First-principles data

When HfGeO4 (I41/a) is measured, the volume is 10.34 Å³/atom (diffraction). We ran SevenNet-0 (machine-learned potential) on HfGeO$_4$ (space group P4/nbm) and found that its average volume per atom is 10 A^3/atom.